Simulation summary

When Fe5Si3 (space group Pbam, no. 55) is calculated with DFT (r2SCAN), the formation energy from the elements is -0.15 eV/atom. Measurements on Fe5Si3 (P63/mcm) find a formation enthalpy of -245 kJ/mol (298 K).

When AlF (space group P3, no. 143) is calculated with DFT (r2SCAN), the formation energy from the elements is -2.51 eV/atom.

When KBiSe2 (space group R-3m) is calculated with r²SCAN+rVV10, the formation energy from the elements is -0.93 eV/atom.

We ran r²SCANh on Cs8In6Si7O26 (space group Cm, no. 8) and found that its formation energy from the elements is -2.36 eV/atom.

We ran DFT (r2SCAN) on Co3MnO8 (space group Cmmm, no. 65) and found that its formation energy from the elements is -1.32 eV/atom.

When Sc3AsSe6 (space group C2/m, no. 12) is calculated with r²SCAN+rVV10, the formation energy from the elements is -1.51 eV/atom.

When Al5B12 (space group P6/mmm, no. 191) is calculated with DFT (r2SCAN), the formation energy from the elements is -0.05 eV/atom.

When YIn2N3 (space group Pnma, no. 62) is calculated with DFT (r2SCAN), the formation energy from the elements is -0.61 eV/atom.

When V12O29 (space group P1, no. 1) is calculated with DFT (r2SCAN), the formation energy from the elements is -2.48 eV/atom.

When PbNiO3 (space group Fd-3m, no. 227) is calculated with DFT (r2SCAN), the formation energy from the elements is -0.85 eV/atom.

We ran DFT (r2SCAN) on Hf3Fe6H8 (space group I41/a, no. 88) and found that its formation energy from the elements is -0.17 eV/atom.

We ran r²SCAN+rVV10 on Bi4O2(SO4)S3 (space group P1) and found that its formation energy from the elements is -1.09 eV/atom.

When ZrMoO5 (space group P21/c, no. 14) is calculated with r²SCAN+rVV10, the formation energy from the elements is -2.74 eV/atom.

We ran r²SCAN+rVV10 on Re3Se4F (space group P-1) and found that its formation energy from the elements is -0.78 eV/atom.

We ran DFT (r2SCAN) on SrNi4Si (space group P4/nmm, no. 129) and found that its formation energy from the elements is -0.14 eV/atom.

When Hf3Ti2Co2Pd13 (space group C2/m) is calculated with DFT (r2SCAN), the formation energy from the elements is -0.67 eV/atom.

When NaCl-type ScSb is calculated with r²SCAN+rVV10, the formation energy from the elements is -1.13 eV/atom. In the lab, it shows a formation enthalpy of -1.161 eV/atom (298 K, direct synthesis calorimetry).

We ran DFT (r2SCAN) on Mn4IrTe5 (space group P63/mmc, no. 194) and found that its formation energy from the elements is -0.40 eV/atom.

When Li5AsO (space group Pnma, no. 62) is calculated with DFT (r2SCAN), the formation energy from the elements is -1.29 eV/atom.

We ran r²SCAN+rVV10 on TaSbS4 (space group C2/m, no. 12) and found that its formation energy from the elements is -0.75 eV/atom.

When Mn(NH2)2 (space group P42/nmc) is calculated with r²SCAN+rVV10, the formation energy from the elements is -0.39 eV/atom.

We ran DFT (r2SCAN) on Nb8Si (space group Immm, no. 71) and found that its formation energy from the elements is -0.21 eV/atom.

When Cs2UO4 (space group I4/mmm) is calculated with hybrid DFT (HSE06), the formation energy from the elements is -2.75 eV/atom. Experimentally, it has a formation enthalpy of -461 kcal/mol, or -2.856 eV/atom (298 K).

When NbWS5 (space group P21/m) is calculated with r²SCAN+rVV10, the formation energy from the elements is -0.88 eV/atom.